## monoclinic Ta2Zn3O8 (C2/c, #15), sulfur on the oxygen site (S_{O}) (site 4 of 4), sublattice concentration 1/16
r²SCAN+D3(BJ)-ATM results
calculated width of the largest electronic gap close to E_F: 3.205 eV
calculated energy gap between occupied and unoccupied states: 3.205 eV
lab value: undoped Ta2Zn3O8 (C2/c): band gap 4.5 eV (powder, UV-Vis diffuse reflectance)

## tetragonal CrW2TiN2(110) surface (P4mm, #99), 4.2 Å slab
MACE-MPA-0 (machine-learned potential) results
surface energy per unit area: 1.86 J m-2

## monoclinic Mo6WNb3(010) surface (P21/m, #11), 4.5 Å slab
PBEsol results
surface energy per unit area: 2.99 J m-2

## tetragonal Zn2AuMn(100) surface (I-4m2, #119), 4.0 Å slab
HSE12s results
near-Fermi-level density of states (DOS, window half-width ≈ 0.2 eV): 0.329 states/eV per atom
max. atomic spin moment m_s: 4.685 μ_B

## Nb6SnSe8 (P-3), S substituting for Se (6-fold site), 1 in 16
BEEF-vdW results
remark: doubtful: the average over energy may be far from the value at the Fermi level itself, and can even change the other way
near-Fermi-level density of states (DOS, window half-width ≈ 0.4 eV): 0.380 states/eV per atom

## HfZr2SnSe8 (P-3m1), V substituting for Sn, 1 in 4
HSE06+D3(BJ) results
remark: doubtful: the moment doesn't fit the electron count, so bands are partly filled on this k-mesh
calculated width of the largest electronic gap close to E_F: 0.650 eV
calculated energy gap between occupied and unoccupied states: 0.000 eV
total spin magnetic moment of the cell: 1.471 μ_B
max. atomic spin moment m_s: 1.828 μ_B

## AlTi2C MAX phase (P63/mmc, #194), lead on the aluminum site (Pb_{Al}), 5.56% Pb doping
r2SCAN results
unit-cell parameter a: 3.062 Å
unit cell dimension c: 13.73 Å
mean distance between the dopant and its 12 nearest neighbours: 3.040 Å
ΔV_atom/V_atom: 0.609 %

## trigonal PtSnS3Te (P3m1, #156)
r²SCAN+rVV10 results
remark: doubtful
near-Fermi-level density of states (DOS, window half-width ≈ 0.4 eV): 0.239 states/eV per atom